Simulation summary

- Co16Nb15TiGe12Si4 (I-43m): r2SCAN meta-GGA formation energy -0.53 eV per atom
- Mo2WTe6 (Cm): r2SCAN+rVV10 formation energy -0.23 eV per atom
- Ag2S (Cmcm): r2SCANh formation energy -0.16 eV per atom; vs expt.: Ag2S (α, orthorhombic, P21/c): formation enthalpy = -32.6 kJ/mol (298 K)
- Rh3Tm2Ge (R-3m): r2SCAN meta-GGA formation energy -1.00 eV per atom
- Zr2Pd2CuAu3 (P21/m): r2SCAN meta-GGA formation energy -0.60 eV per atom
- Zr3B4Bi2 (P-6m2): r2SCAN meta-GGA formation energy -0.76 eV per atom
- tetragonal Lu2Ge2O7: B3LYP formation energy -2.79 eV per atom
- Pd2SrAs2 (I4/mmm): r2SCAN meta-GGA formation energy -0.84 eV per atom
- ReNb35N18 (Cm): r2SCAN meta-GGA formation energy -1.02 eV per atom
- Rh2MgCa6 (Immm): r2SCAN+rVV10 formation energy -0.24 eV per atom
- ZrHfO4 (Pban): HSE06 hybrid DFT formation energy -3.58 eV per atom
- KCs2 (I4/mcm): r2SCAN meta-GGA formation energy 0.01 eV per atom
- Pb4Ir3WO14 (R-3m): r2SCAN meta-GGA formation energy -1.28 eV per atom
- ZnCaSiO4 (Pnma): HSEsol formation energy -2.73 eV per atom
- Co2Mn3O9 (P-1): r2SCAN+U formation energy -1.56 eV per atom
- Mo3Ta5AsSe15 (Cm): r2SCAN+rVV10 formation energy -0.81 eV per atom
- Au2Ag3Sr (P4/nmm): r2SCAN+rVV10 formation energy -0.14 eV per atom
- Ce2AsO2 (I4/mmm): r2SCAN meta-GGA formation energy -2.97 eV per atom
- Au6Cu6Y (Immm): r2SCAN meta-GGA formation energy -0.27 eV per atom
- Ba4InC6H4 (P-3m1): r2SCAN+rVV10 formation energy -0.34 eV per atom
- GaLiO2 (Pnma): r2SCAN+rVV10 formation energy -2.17 eV per atom
- TlSc2LaN (P4/mmm): r2SCAN meta-GGA formation energy -0.97 eV per atom
- RuSiAsP (Pnma): DFT (PBEsol) formation energy -0.43 eV per atom
- AlSc2MgO5F (R3m): HSE06+D3 formation energy -3.47 eV per atom
- Zn3Ni8GeSi12 (Imm2): r2SCAN meta-GGA formation energy -0.34 eV per atom
- Co2Ni5Al (P4/mmm): r2SCAN meta-GGA formation energy -0.20 eV per atom
- AlY3C3 (Pnma): r2SCAN meta-GGA formation energy -0.42 eV per atom
- HgMgTe2 (I-42d): r2SCAN+rVV10 formation energy -0.58 eV per atom
- rhombohedral GeTe: r2SCAN+D4 formation energy -0.04 eV per atom; vs expt.: formation enthalpy = -32.64 kJ/mol (298 K)
- Mo3Cs2O10 (C2/c): r2SCAN meta-GGA formation energy -2.22 eV per atom; vs expt.: formation enthalpy = -3077 kJ/mol (monoclinic, powder, 298.15 K, solution calorimetry)
- ZrHf5N4 (Pmmm): r2SCAN meta-GGA formation energy -1.56 eV per atom
- La4MgRu9Rh6As48 (R-3): r2SCAN meta-GGA formation energy -0.57 eV per atom